First-principles data

Calculations on Mn2Ir in Cmcm with r2SCAN meta-GGA yield a density of 12.10 g/cm³, an energy above competing phases of -9 meV/atom, a cohesive energy of 4.94 eV/atom and a states at Fermi level of 0.45 per eV per atom.
With r2SCAN meta-GGA, we obtain for Sc2Se3 in Fddd a volume of 24 Å³/atom.
Calculations on La2BiO5 in P21/c with HSE06 hybrid DFT yield a magnetic moment of 0.0 μB/atom.
With r2SCAN+rVV10, we obtain for the ordered AgTe0.5Se1.5 (130) surface in Cc a surface energy of 0.5 J/m2.
With an independent-particle absorption spectrum (r2SCAN, shifted to HSE06's gap), we obtain for ZnGa2SiAs4 in I-42m (gap: HSE06, wavelength: 589, thickness: 500) a theoretical height of the onset of absorption above the band gap of 0.09 eV, a refractive index at 589 nm of 3.75 and a birefringence at 589 nm of 0.047.
Calculations on TiMoAl6 in P4/mmm with r2SCAN meta-GGA yield a volume of 15 Å³/atom.
With r2SCAN meta-GGA, we obtain for Ti4VN4 in I4/m a density of 5.35 g/cm³, an energy above competing phases of 25 meV/atom, a cohesive energy of 6.45 eV/atom and a states at Fermi level of 0.35 per eV per atom.
With r2SCAN meta-GGA, we obtain for the Hf5ZrN5 (010) surface in C2/m a work function of 2.7 eV.
Calculations on Ho2Ru3Ga9 in Cmcm with r2SCAN meta-GGA yield a formation energy of -0.6 eV/atom.
Calculations on hafnon (HfSiO4) with r2SCAN0 yield a formation energy of -3.5 eV/atom. Experimentally, it has a formation enthalpy of -2050 kJ/mol, or -3.542 eV/atom (powder, 298 K, drop solution calorimetry).
With r2SCAN+rVV10, we obtain for Cu3MnTe4 in P-43m a magnetic moment of 0.0 μB/atom.
With PBEsol with ACBN0's U's, we obtain for chalcopyrite AgInS2 in I-42d a mean U of the most electronegative anion's p shell by ACBN0 of 2.4 eV.
With HSE06 hybrid DFT, we obtain for CdV2O6 in C2/m a magnetic moment of 0.0 μB/atom.
With HSE06 hybrid DFT, we obtain for IrSbS in Pca21 a theoretical least direct gap of 2.36 eV, a density of 10.44 g/cm³ and an energy above competing phases of -117 meV/atom. In experiments on IrSbS (pyrite type, P213), the density is 10.45 g/cm³ (298 K, ordered, X-ray density).
Calculations on Y3GaO6 in Cmc21 with HSE06 with spin-orbit coupling where it matters, over all directions yield an electron effective mass of 0.48 m_e.
With r2SCAN meta-GGA, we obtain for Rh5Al2Si in Pbam a volume of 13 Å³/atom.
Calculations on a cobalt interstitial defect in Pd3Sn4 in C2/m with r2SCAN meta-GGA yield a binding energy of one added Co atom of -0.34 eV, a volume that one added Co atom takes up of 6.2 Å³ and a change of the cell's net moment with one Co atom added of 1.47 μB.
Calculations on a hydrogen interstitial defect in Pb3GeO5 in P21 with the study of a defect (r2SCAN, against HSE06's band edges) yield a defect's formation energy in mid-gap, under the growth that favours it of 0.39 eV.
With r2SCAN meta-GGA, we obtain for the PtSnO4 (310) surface in I41md (remark: may be polar) a surface energy of 1.8 J/m2.
Calculations on the Ni2HfGa (331) surface in Fm-3m (treated as non-magnetic) with r2SCAN+rVV10 yield a work function of 4.5 eV.
With HSE06 hybrid DFT, we obtain for AgCuZnSnTe4 in I-4 a theoretical band gap of 0.6 eV.
Calculations on Y2MnCo2 in Cmce with r2SCAN meta-GGA yield a bulk modulus of 76 GPa.
Calculations on CaFe6Al6 in Immm with r2SCAN meta-GGA yield a volume of 14 Å³/atom.
Calculations on germanium substituting for phosphorus in Cd2SnSiP4 in I-4 with r2SCAN, against HSE06's band edges yield a defect's donor level, below the conduction-band bottom of 1.74 eV, a defect's acceptor level, above the valence-band top of 0.81 eV and a defect's deepest level, from the nearer band edge of 0.81 eV.
With r2SCAN meta-GGA, we obtain for Be2SnSiP4 in I-4 a shear modulus of 63 GPa and a Young's modulus of 154 GPa.
With G0W0 from r2SCAN, with the vacuum from r2SCAN, we obtain for the (100) surface of cubic BaZrO3 in Pm-3m (remark: from the mean of two faces 1.6 eV apart) an electron affinity by G0W0 at the most stable face of 0.68 eV and an ionisation energy by G0W0 at the most stable face of 5.82 eV.
With BEEF-vdW, on RPBE's structures, we obtain for the (121) surface of Hf5MoSi4 in P4/m an adsorption energy of H by BEEF-vdW of -1.03 eV.
Calculations on Y3Fe2Ga3O12 garnet with r2SCAN+U yield a volume of 12 Å³/atom.
Calculations on Ca2LaTaO6 in Pc with r2SCAN meta-GGA yield a density of 6.04 g/cm³, an energy above competing phases of -9 meV/atom and a cohesive energy of 6.76 eV/atom.
Calculations on Sn on P's site in CuAu-ordered InGaP2 in P-4m2 with the study of a defect (r2SCAN, against HSE06's band edges) yield a defect's formation energy in mid-gap, under the growth that favours it of 1.36 eV.
Calculations on orthorhombic CuTe with rev-vdW-DF2 yield a volume of 23 Å³/atom. In the lab, it shows a volume of 21.37 Å³/atom (diffraction).
Calculations on the Bi2SeS2 (0001) surface in R-3m with the study of adsorption in HSE06+D4 (starting from r2SCAN+rVV10's structures) yield an adsorption energy of CO by HSE06+D4 of -0.11 eV.